When orthorhombic Fe₂GeO₅ (Pnnm, #58) is calculated with HSE, the computed bandgap energy is 3.67 eV.

When orthorhombic copper metagermanate (Pnma, #62) is calculated with r²SCAN+U+rVV10, the formation energy is -1.36 eV per atom.

We ran r²SCAN on CaZnSn2 (P21) and found that its magnetic moment is 0.00 μ_B/atom.

We ran r²SCAN on La3Zn3Si2 (Cmcm) and found that its shear modulus is 39.3 GPa and its E is 97 GPa.

When trigonal Nb₄Fe₇Ge (P3̄m1, #164) is calculated with r²SCAN, the largest atom-resolved magnetic moment is 2.57 Bohr magnetons, the net magnetization is 0.00 T, the absolute spin polarisation at the Fermi level is 0.00 % and the energy of the lowest non-ferromagnetic order relative to the ferromagnetic state is -11 meV per magnetic atom.

When triclinic PtSnO (P1̄, #2) is calculated with r²SCAN+rVV10, the ρ_calc is 12.25 g cm⁻³, the E_coh is 5.27 eV per atom and the DOS at the Fermi level is 0.195 per eV per atom.

When rhombohedral Ca₃RhBi₃ (R3̄m, #166) is calculated with r²SCAN, the mean atomic volume is 30.2 Å3/atom.

We ran r²SCAN on ScGe (Cmcm) and found that its shear modulus is 64 GPa and its E is 158 GPa.

When monoclinic Li₃YMn₂Zr₂N₆ (Pc, #7) is calculated with HSE, the computed bandgap energy is 1.36 eV.

When the (301) surface of LiCdBi (Pnma) is calculated with r²SCAN+D4, the surface energy γ is 0.38 J/m2.

When GeSbAsSe5 (Pnma) is calculated with r²SCAN+rVV10, the formation energy is -0.23 eV per atom.

When triclinic Ag₂CuPO₄ (P1̄, #2) is calculated with r²SCAN+rVV10, the formation energy is -1.30 eV per atom.

When monoclinic MgGeO₂(OH)₂ (Pm, #6) is calculated with HSE06+D3, the magnetic moment is 0.00 μ_B/atom.

When monoclinic Fe₃CrO₆ (Cm, #8) is calculated with r²SCAN+U, the ρ_calc is 4.79 g cm⁻³ and the signed distance to the hull of all other phases (positive above) is 48 meV/atom.

In the lab, LaAlO3 (R-3c) shows a band gap of 5.6 eV (single crystal, optical measurement). When rhombohedral lanthanum aluminium oxide is calculated with HSE, the computed bandgap energy is 5.48 eV.

We ran r²SCAN on the (111) cubic LiTlGe₇ surface (P4̄3m, #215) and found that its surface energy γ is 0.72 J/m2.

When cubic AgInCr₄Se₈ (F4̄3m, #216) is calculated with HSE, the computed min. direct gap is 0.79 eV.

When monoclinic TiNbAs₂ (P2₁/m, #11) is calculated with r²SCAN (remark: the magnetic order is undecided), the largest atom-resolved magnetic moment is 0.49 Bohr magnetons, the net magnetization is 0.00 T, the absolute spin polarisation at the Fermi level is 0.00 % and the energy of the lowest non-ferromagnetic order relative to the ferromagnetic state is -1 meV per magnetic atom.

When V3W5Cu2 (P-3) is calculated with r²SCAN, the computed bandgap energy is 0.00 eV.

When triclinic ZrMo₂O₅ (P1, #1) is calculated with r²SCAN, the ρ_calc is 6.27 g cm⁻³, the signed distance to the hull of all other phases (positive above) is 128 meV/atom, the E_coh is 6.36 eV per atom and the DOS at the Fermi level is 0.12 per eV per atom.

We ran r²SCAN on tetragonal Cu₃Zn₂O₅ (P4̄m2, #115) and found that its mean atomic volume is 11.2 Å3/atom.

When tetragonal FeGa₂Sn (P4̄, #81) is calculated with r²SCAN, the formation energy is -0.01 eV per atom.

When orthorhombic Ca₃MnN₃ (Cmcm, #63) is calculated with r²SCAN, the ρ_calc is 3.39 g cm⁻³, the signed distance to the hull of all other phases (positive above) is -48 meV/atom and the E_coh is 4.45 eV per atom.

We ran r²SCANh on triclinic ordered TiP₂Te₀.₅Se₅.₅ (P1, #1) and found that its mean atomic volume is 30.3 Å3/atom.